{"compound": "CaScPd2As2", "space_group": "P-3m1, trigonal", "method": "TM", "mean atomic volume [A^3/atom]": 18.7}
{"compound": "Pb4ZnSeTe4", "space_group": "R3m", "method": "PET-MAD-S 1.6 (machine-learned potential)", "lowest zone-center optical phonon frequency (negative if imaginary) [1/cm]": -31.54}
{"compound": "Ru2NiCuAl2", "space_group": "P4mm, tetragonal", "system": "at 5 GPa", "method": "WC", "mean atomic volume [A^3/atom]": 12.3}
{"compound": "C6H18BGaO", "space_group": "P21/c", "method": "r²SCAN+D3(BJ)", "remark": "doubtful: the cell isn't fully relaxed", "harmonic mean of the directional hole effective masses [mₑ]": 4.133}
{"compound": "V3IrNi3Si5", "space_group": "R3m, rhombohedral", "method": "MACE-MPA-0 (machine-learned potential)", "mean atomic volume [A^3/atom]": 14.2}
{"compound": "Ta4AuC2As", "space_group": "P-6m2, hexagonal", "method": "PET-MAD-S 1.6 (machine-learned potential)", "lowest zone-center optical phonon frequency (negative if imaginary) [1/cm]": 60.31}
{"compound": "Cu3Se2", "space_group": "R32", "system": "on the lattice of Pd3Se2", "method": "hybrid DFT (HSE06)", "calculated band gap [eV]": 0.00}
{"compound": "TiVRh", "space_group": "P2/c, monoclinic", "system": "at 20 GPa", "method": "hybrid DFT (HSE06)", "mean atomic volume [A^3/atom]": 13.1}
{"compound": "ruthenium tetraoxide (RuO4)", "space_group": "C2/c, monoclinic", "system": "+1.5% uniaxial strain along [100]", "method": "PBEsol0", "calculated lowest direct bandgap [eV]": 4.301, "optical transition energy (median) [eV]": 7.162}
{"compound": "CuCoSnSe4", "space_group": "Imma", "method": "hybrid DFT (HSE06)", "calculated lowest direct bandgap [eV]": 0.719}
{"compound": "SrAgTeF", "space_group": "P4/nmm, tetragonal", "method": "hybrid DFT (HSE06)", "calculated band gap [eV]": 2.38}
{"compound": "YNi2Al3", "space_group": "P6/mmm", "method": "DFT (PBE)", "lattice constant a [Å]": 9.014, "lattice constant c [Å]": 4.063, "measured": "a = 9.02, c = 4.07 Å (HoNi2.6Ga2.4 type)"}
{"compound": "MgAuF5", "space_group": "P-1, triclinic", "method": "hybrid DFT (HSE06)", "heat of formation [eV per atom]": -2.19}
{"compound": "Al5PAs4", "space_group": "R-3m, rhombohedral", "method": "GFN1-xTB (tight binding)", "mean atomic volume [A^3/atom]": 16.6}
{"compound": "CuNbO3", "space_group": "P21/c", "system": "-1% biaxial strain in the (001) plane", "method": "HSE12s", "absorption edge at α = 10 μm⁻¹ [eV]": 2.546, "spectral reflectance at 589 nm [%]": 25.36, "refractive index at a wavelength of 589 nm": 3.029, "k at 589 nm": 0.004, "refractive index at a wavelength of 193 nm": 2.701, "k at 193 nm": 0.923}
{"compound": "hafnium sesquioxide (Hf2O3)", "space_group": "C2/m, monoclinic", "system": "+1.5% uniaxial strain along [010], other dimensions held", "method": "PET-OMAD-S (machine-learned potential)", "strain energy [meV atom⁻¹]": 2.512, "σ (uniaxial, tension positive) [GPa]": 4.207}
{"compound": "ZrSn2S4Se2", "space_group": "Cm, monoclinic", "method": "PET-OMat-S+D3(BJ) (machine-learned potential)", "remark": "without LO-TO splitting", "ω_max(Γ) [1/cm]": 320}
{"compound": "Zr2NbReS8", "space_group": "Imm2, orthorhombic", "system": "-0.75% uniaxial strain along [001]", "method": "rVV10", "mean atomic volume [A^3/atom]": 20.8}
{"compound": "Hf2MoPt", "space_group": "P4/mmm, tetragonal", "method": "optB88-vdW", "heat of formation [eV per atom]": -0.70}
{"compound": "Ti3MoIn2", "space_group": "Cmmm, orthorhombic", "method": "DFT (r2SCAN)", "mean atomic volume [A^3/atom]": 17.8}
{"compound": "barium copper sulfide fluoride (BaCuSF)", "space_group": "P4/nmm, tetragonal", "method": "GLLB-SC", "harmonic mean of the directional hole effective masses [mₑ]": 1.001}
{"compound": "Si3Ge7", "space_group": "I-4m2", "method": "Tersoff (force field)", "mean atomic volume [A^3/atom]": 21.8}
{"compound": "HfNi2Si2", "space_group": "I4/mmm, tetragonal", "system": "+0.5% uniaxial strain along [110]", "method": "TPSS", "calculated band gap [eV]": 0.00}
{"compound": "FePt4Zn", "space_group": "P4/mmm, tetragonal", "method": "PET-OMat-S (machine-learned potential)", "Hill shear modulus [GPa]": 67.92, "E_Hill [GPa]": 181.9, "elastic constant C11 [GPa]": 322.7, "elastic constant C12 [GPa]": 91.20, "elastic constant C13 [GPa]": 154.9, "elastic constant C33 [GPa]": 250.2}
{"compound": "Sr2NiTeO6", "space_group": "I4/m, tetragonal", "method": "DFT (r2SCAN)", "remark": "not the ground state", "magnetization M [μB/atom]": 0.20}
{"compound": "AuIn2", "space_group": "Pnma", "system": "+1.6% biaxial strain in the (100) plane", "method": "DFT (r2SCAN)", "mean atomic volume [A^3/atom]": 22.7, "measured": "unstrained AuIn2 (Fm-3m): volume 22.91 Å³/atom (diffraction)"}
{"compound": "In4NPAs2", "space_group": "P3m1, trigonal", "method": "HSEsol", "calculated band gap [eV]": 0.00}
{"compound": "Sr2CaO2I2", "space_group": "C2/m, monoclinic", "method": "RS-DDH", "calculated lowest direct bandgap [eV]": 5.141}
{"compound": "Pd3Se4", "space_group": "Fd-3m, cubic", "method": "hybrid DFT (HSE06)", "density of states within about 0.4 eV of the Fermi energy [states/eV per atom]": 0.341}
{"compound": "IrNi4Ag3", "space_group": "P3m1", "method": "DFT (r2SCAN)", "calculated band gap [eV]": 0.00}
{"compound": "UCo2Si2", "space_group": "Fmmm, orthorhombic", "system": "+1% biaxial strain in the (001) plane", "method": "DFT (PBEsol)", "magnetization M [μB/atom]": 0.16}
{"compound": "CaRhIn", "space_group": "Pnma", "method": "DFT (PBEsol)", "density of states within about 0.4 eV of the Fermi energy [states/eV per atom]": 0.506, "Hill shear modulus [GPa]": 25.98, "E_Hill [GPa]": 70.25, "polycrystalline Poisson's ratio ν (Hill average)": 0.352, "polycrystalline longitudinal elastic wave velocity vl [km/s]": 4.119, "polycrystalline shear wave velocity [km/s]": 1.967}